Computed values

Formula	Space group	Theory	Result	measured
cubic barium tin oxide	Pm-3m	Boltzmann equation in the hybrid HSE06	κC/(κP + κC) at 300 K (phonon BTE, HSE06) 3.66 %; κph anisotropy ratio (max/min, 300 K, HSE06-BTE) 1.00; smallest principal value of the lattice thermal conductivity tensor at 300 K (HSE06) 7.95 W/m·K; mean ratio of phonon linewidth to phonon frequency at 300 K from the Boltzmann equation with HSE06 force constants 2.42 %; direction-averaged lattice thermal conductivity κ_lat at 300 K from the HSE06 phonon BTE 7.95 W/m·K	thermal conductivity = 9.7 W/(m K) (polycrystal, 95% dense, 295 K, from thermal diffusivity and heat capacity)
LaWN3	R3c	Boltzmann equation in the hybrid HSE06	κC/(κP + κC) at 300 K (phonon BTE, HSE06) 7.00 %; κph anisotropy ratio (max/min, 300 K, HSE06-BTE) 1.17; lowest directional lattice thermal conductivity at 300 K from the Boltzmann transport equation with HSE06 6.61 W/m·K; mean relative phonon linewidth at 300 K (HSE06) 1.9 %; Tr(κph)/3 at 300 K at the HSE06 level 7.35 W/m·K	-
O5 Sc2 Zr1	Cmc2_1	Boltzmann equation in the hybrid HSE06	κC/(κP + κC) at 300 K (phonon BTE, HSE06) 3.77 %; κph anisotropy ratio (max/min, 300 K, HSE06-BTE) 1.36; lowest directional lattice thermal conductivity at 300 K from the Boltzmann transport equation with HSE06 10.71 W/m·K; mean ratio of phonon linewidth to phonon frequency at 300 K from the Boltzmann equation with HSE06 force constants 1.66 %; Tr(κph)/3 at 300 K at the HSE06 level 13.1 W/m·K	-
Cu1 Ho2 K1 Se4	Cmcm	Boltzmann equation in the hybrid HSE06	κC/(κP + κC) at 300 K (phonon BTE, HSE06) 8.11 %; κph anisotropy ratio (max/min, 300 K, HSE06-BTE) 1.96; lowest directional lattice thermal conductivity at 300 K from the Boltzmann transport equation with HSE06 1.31 W/m·K; mean ratio of phonon linewidth to phonon frequency at 300 K from the Boltzmann equation with HSE06 force constants 2.46 %; Tr(κph)/3 at 300 K at the HSE06 level 1.77 W/m·K	-
Hg2 O1 Sc2 Y2	I4/mmm	Boltzmann equation in the hybrid HSE06	κC/(κP + κC) at 300 K (phonon BTE, HSE06) 1.50 %; mean ratio of phonon linewidth to phonon frequency at 300 K from the Boltzmann equation with HSE06 force constants 1.39 %	-
ordered Cd0.8Zn0.2Te	R3m	Boltzmann equation in the hybrid HSE06	κC/(κP + κC) at 300 K (phonon BTE, HSE06) 2.21 %; κph anisotropy ratio (max/min, 300 K, HSE06-BTE) 1.04; lowest directional lattice thermal conductivity at 300 K from the Boltzmann transport equation with HSE06 4.48 W/m·K; mean ratio of phonon linewidth to phonon frequency at 300 K from the Boltzmann equation with HSE06 force constants 2.16 %; direction-averaged lattice thermal conductivity κ_lat at 300 K from the HSE06 phonon BTE 4.60 W/m·K; orientation-averaged phonon thermal conductivity at 300 K for a crystallite size of 20 nm, calculated with the HSE06 hybrid functional 1.19 W/m·K	-
N3 P1 Si1	P2_1	Boltzmann equation in the hybrid HSE06	κC/(κP + κC) at 300 K (phonon BTE, HSE06) 0.11 %; κph anisotropy ratio (max/min, 300 K, HSE06-BTE) 1.14; lowest directional lattice thermal conductivity at 300 K from the Boltzmann transport equation with HSE06 104.77 W/m·K; mean ratio of phonon linewidth to phonon frequency at 300 K from the Boltzmann equation with HSE06 force constants 0.33 %; Tr(κph)/3 at 300 K at the HSE06 level 112.2 W/m·K	-
Cu1 Na4 O3	Cc	Boltzmann equation in the hybrid HSE06	κC/(κP + κC) at 300 K (phonon BTE, HSE06) 46.74 %; mean ratio of phonon linewidth to phonon frequency at 300 K from the Boltzmann equation with HSE06 force constants 6.70 %	-
B1 Mg2 N3 Zn1	P6_3/mmc	Boltzmann equation in the hybrid HSE06	κC/(κP + κC) at 300 K (phonon BTE, HSE06) 0.60 %; κph anisotropy ratio (max/min, 300 K, HSE06-BTE) 2.28; lowest directional lattice thermal conductivity at 300 K from the Boltzmann transport equation with HSE06 17.68 W/m·K; mean ratio of phonon linewidth to phonon frequency at 300 K from the Boltzmann equation with HSE06 force constants 0.56 %; Tr(κph)/3 at 300 K at the HSE06 level 32.7 W/m·K	-
B2 Ga1 O6 Sc1	R-3	Boltzmann equation in the hybrid HSE06	κC/(κP + κC) at 300 K (phonon BTE, HSE06) 3.00 %; κph anisotropy ratio (max/min, 300 K, HSE06-BTE) 1.19; lowest directional lattice thermal conductivity at 300 K from the Boltzmann transport equation with HSE06 12.24 W/m·K; mean ratio of phonon linewidth to phonon frequency at 300 K from the Boltzmann equation with HSE06 force constants 1.20 %; Tr(κph)/3 at 300 K at the HSE06 level 13.8 W/m·K	-
CuAu-I ordered In0.5Ga0.5As	-	Boltzmann equation in the hybrid HSE06	κC/(κP + κC) at 300 K (phonon BTE, HSE06) 0.22 %; κph anisotropy ratio (max/min, 300 K, HSE06-BTE) 1.17; lowest directional lattice thermal conductivity at 300 K from the Boltzmann transport equation with HSE06 19.96 W/m·K; mean ratio of phonon linewidth to phonon frequency at 300 K from the Boltzmann equation with HSE06 force constants 0.79 %; Tr(κph)/3 at 300 K at the HSE06 level 22.2 W/m·K	In0.5Ga0.5As (alloy, F-43m): thermal conductivity = 0.05 W/(cm K) (polycrystal, lattice part, minimum of the alloy series)
Ge1 Sc2 Te4	C2/m	Boltzmann equation in the hybrid HSE06	κC/(κP + κC) at 300 K (phonon BTE, HSE06) 21.73 %; κ_lat anisotropy (most conductive over least conductive direction) at T = 300 K in HSE06 1.33; smallest principal value of the lattice thermal conductivity tensor at 300 K (HSE06) 0.79 W/m·K; mean relative phonon linewidth at 300 K (HSE06) 6.5 %; direction-averaged lattice thermal conductivity κ_lat at 300 K from the HSE06 phonon BTE 0.90 W/m·K	-
Cu2 Rb2 Sn1 Te4	Fmm2	Boltzmann equation in the hybrid HSE06	κC/(κP + κC) at 300 K (phonon BTE, HSE06) 19.98 %; κph anisotropy ratio (max/min, 300 K, HSE06-BTE) 3.05; lowest directional lattice thermal conductivity at 300 K from the Boltzmann transport equation with HSE06 0.29 W/m·K; mean relative phonon linewidth at 300 K (HSE06) 7.9 %; Tr(κph)/3 at 300 K at the HSE06 level 0.605 W/m·K	-
Ag1 B1 Te2	I-42d	Boltzmann equation in the hybrid HSE06	κC/(κP + κC) at 300 K (phonon BTE, HSE06) 8.21 %; κph anisotropy ratio (max/min, 300 K, HSE06-BTE) 1.26; lowest directional lattice thermal conductivity at 300 K from the Boltzmann transport equation with HSE06 1.36 W/m·K; mean ratio of phonon linewidth to phonon frequency at 300 K from the Boltzmann equation with HSE06 force constants 2.80 %; Tr(κph)/3 at 300 K at the HSE06 level 1.59 W/m·K	-
B4 W1 Y1	Pbam	Boltzmann equation in the hybrid HSE06	κC/(κP + κC) at 300 K (phonon BTE, HSE06) 0.46 %; κph anisotropy ratio (max/min, 300 K, HSE06-BTE) 1.59; smallest principal value of the lattice thermal conductivity tensor at 300 K (HSE06) 38.7 W/m·K; mean ratio of phonon linewidth to phonon frequency at 300 K from the Boltzmann equation with HSE06 force constants 0.34 %; direction-averaged lattice thermal conductivity κ_lat at 300 K from the HSE06 phonon BTE 47.68 W/m·K	-
Cu3 O6 Sc1	Cmmm	Boltzmann equation in the hybrid HSE06	κC/(κP + κC) at 300 K (phonon BTE, HSE06) 4.46 %; mean ratio of phonon linewidth to phonon frequency at 300 K from the Boltzmann equation with HSE06 force constants 5.47 %	-
Ga2 O7 Si2	P2_1/c	Boltzmann equation in the hybrid HSE06	κC/(κP + κC) at 300 K (phonon BTE, HSE06) 3.61 %; κph anisotropy ratio (max/min, 300 K, HSE06-BTE) 1.29; lowest directional lattice thermal conductivity at 300 K from the Boltzmann transport equation with HSE06 8.59 W/m·K; mean ratio of phonon linewidth to phonon frequency at 300 K from the Boltzmann equation with HSE06 force constants 1.52 %; direction-averaged lattice thermal conductivity κ_lat at 300 K from the HSE06 phonon BTE 10.10 W/m·K; orientation-averaged phonon thermal conductivity at 300 K for a crystallite size of 20 nm, calculated with the HSE06 hybrid functional 3.22 W/m·K	-
Ba2 Hf1 O4	I4/mmm	Boltzmann equation in the hybrid HSE06	κC/(κP + κC) at 300 K (phonon BTE, HSE06) 7.80 %; κph anisotropy ratio (max/min, 300 K, HSE06-BTE) 1.35; lowest directional lattice thermal conductivity at 300 K from the Boltzmann transport equation with HSE06 3.05 W/m·K; mean relative phonon linewidth at 300 K (HSE06) 3.7 %; direction-averaged lattice thermal conductivity κ_lat at 300 K from the HSE06 phonon BTE 3.77 W/m·K	-
Na2ZrSe3	C2/m	Boltzmann equation in the hybrid HSE06	κC/(κP + κC) at 300 K (phonon BTE, HSE06) 18.05 %; κph anisotropy ratio (max/min, 300 K, HSE06-BTE) 1.81; lowest directional lattice thermal conductivity at 300 K from the Boltzmann transport equation with HSE06 0.88 W/m·K; mean ratio of phonon linewidth to phonon frequency at 300 K from the Boltzmann equation with HSE06 force constants 4.51 %; Tr(κph)/3 at 300 K at the HSE06 level 1.26 W/m·K	-
O6 Sc1 Y3	R-3	Boltzmann equation in the hybrid HSE06	κC/(κP + κC) at 300 K (phonon BTE, HSE06) 4.00 %; κph anisotropy ratio (max/min, 300 K, HSE06-BTE) 1.10; lowest directional lattice thermal conductivity at 300 K from the Boltzmann transport equation with HSE06 11.40 W/m·K; mean ratio of phonon linewidth to phonon frequency at 300 K from the Boltzmann equation with HSE06 force constants 1.50 %; Tr(κph)/3 at 300 K at the HSE06 level 12.2 W/m·K	-
nickel pyrovanadate	P2_1/c	Boltzmann equation in the hybrid HSE06	κC/(κP + κC) at 300 K (phonon BTE, HSE06) 7.21 %; mean ratio of phonon linewidth to phonon frequency at 300 K from the Boltzmann equation with HSE06 force constants 1.64 %	-
Ag1 As2 La1 Zn1	P3m1	Boltzmann equation in the hybrid HSE06	κC/(κP + κC) at 300 K (phonon BTE, HSE06) 4.80 %; κph anisotropy ratio (max/min, 300 K, HSE06-BTE) 1.92; lowest directional lattice thermal conductivity at 300 K from the Boltzmann transport equation with HSE06 1.18 W/m·K; mean ratio of phonon linewidth to phonon frequency at 300 K from the Boltzmann equation with HSE06 force constants 3.57 %; Tr(κph)/3 at 300 K at the HSE06 level 1.9 W/m·K	-
Ba2 O7 Ta2	Cmcm	Boltzmann equation in the hybrid HSE06	κC/(κP + κC) at 300 K (phonon BTE, HSE06) 15.23 %; mean ratio of phonon linewidth to phonon frequency at 300 K from the Boltzmann equation with HSE06 force constants 3.13 %; Tr(κph)/3 at 300 K at the HSE06 level 3.37 W/m·K	-
Al2 N3 Y1	Cmc2_1	Boltzmann equation in the hybrid HSE06	κC/(κP + κC) at 300 K (phonon BTE, HSE06) 1.30 %; κph anisotropy ratio (max/min, 300 K, HSE06-BTE) 1.39; lowest directional lattice thermal conductivity at 300 K from the Boltzmann transport equation with HSE06 15.80 W/m·K; mean ratio of phonon linewidth to phonon frequency at 300 K from the Boltzmann equation with HSE06 force constants 0.78 %; direction-averaged lattice thermal conductivity κ_lat at 300 K from the HSE06 phonon BTE 18.68 W/m·K; orientation-averaged phonon thermal conductivity at 300 K for a crystallite size of 20 nm, calculated with the HSE06 hybrid functional 5.26 W/m·K	-
PbSb2O6-type calcium metaantimonate	-	Boltzmann equation in the hybrid HSE06	κC/(κP + κC) at 300 K (phonon BTE, HSE06) 1.58 %; κ_lat anisotropy (most conductive over least conductive direction) at T = 300 K in HSE06 3.07; smallest principal value of the lattice thermal conductivity tensor at 300 K (HSE06) 5.52 W/m·K; mean relative phonon linewidth at 300 K (HSE06) 0.8 %; direction-averaged lattice thermal conductivity κ_lat at 300 K from the HSE06 phonon BTE 13.14 W/m·K	-
PdSeO4	C2/c	Boltzmann equation in the hybrid HSE06	κC/(κP + κC) at 300 K (phonon BTE, HSE06) 4.38 %; κph anisotropy ratio (max/min, 300 K, HSE06-BTE) 2.50; lowest directional lattice thermal conductivity at 300 K from the Boltzmann transport equation with HSE06 3.47 W/m·K; mean relative phonon linewidth at 300 K (HSE06) 2.3 %; Tr(κph)/3 at 300 K at the HSE06 level 6.27 W/m·K	-
CeNi(BO3)2	R-3	Boltzmann equation in the hybrid HSE06	κC/(κP + κC) at 300 K (phonon BTE, HSE06) 6.22 %; mean relative phonon linewidth at 300 K (HSE06) 2.3 %	-
As3 Sr2 Zn2	C2/m	Boltzmann equation in the hybrid HSE06	κC/(κP + κC) at 300 K (phonon BTE, HSE06) 10.73 %; κph anisotropy ratio (max/min, 300 K, HSE06-BTE) 1.70; lowest directional lattice thermal conductivity at 300 K from the Boltzmann transport equation with HSE06 1.63 W/m·K; mean relative phonon linewidth at 300 K (HSE06) 2.1 %; direction-averaged lattice thermal conductivity κ_lat at 300 K from the HSE06 phonon BTE 2.09 W/m·K	-
ordered In0.5Ga0.5N	Pmc2_1	Boltzmann equation in the hybrid HSE06	κC/(κP + κC) at 300 K (phonon BTE, HSE06) 0.09 %; κph anisotropy ratio (max/min, 300 K, HSE06-BTE) 1.37; lowest directional lattice thermal conductivity at 300 K from the Boltzmann transport equation with HSE06 67.85 W/m·K; mean ratio of phonon linewidth to phonon frequency at 300 K from the Boltzmann equation with HSE06 force constants 0.27 %; Tr(κph)/3 at 300 K at the HSE06 level 78.6 W/m·K	-
SrIn2O4	Pnma	Boltzmann equation in the hybrid HSE06	κC/(κP + κC) at 300 K (phonon BTE, HSE06) 6.84 %; κ_lat anisotropy (most conductive over least conductive direction) at T = 300 K in HSE06 2.1; smallest principal value of the lattice thermal conductivity tensor at 300 K (HSE06) 4.56 W/m·K; mean relative phonon linewidth at 300 K (HSE06) 2.2 %; direction-averaged lattice thermal conductivity κ_lat at 300 K from the HSE06 phonon BTE 6.40 W/m·K	-
Hf2 In1 N1	P6_3/mmc	Boltzmann equation in the hybrid HSE06	κC/(κP + κC) at 300 K (phonon BTE, HSE06) 0.36 %; mean ratio of phonon linewidth to phonon frequency at 300 K from the Boltzmann equation with HSE06 force constants 0.57 %	-
CuGa2AsS2	I-4m2	Boltzmann equation in the hybrid HSE06	κC/(κP + κC) at 300 K (phonon BTE, HSE06) 1.23 %; κph anisotropy ratio (max/min, 300 K, HSE06-BTE) 1.52; lowest directional lattice thermal conductivity at 300 K from the Boltzmann transport equation with HSE06 7.15 W/m·K; mean ratio of phonon linewidth to phonon frequency at 300 K from the Boltzmann equation with HSE06 force constants 1.92 %; Tr(κph)/3 at 300 K at the HSE06 level 9.64 W/m·K	-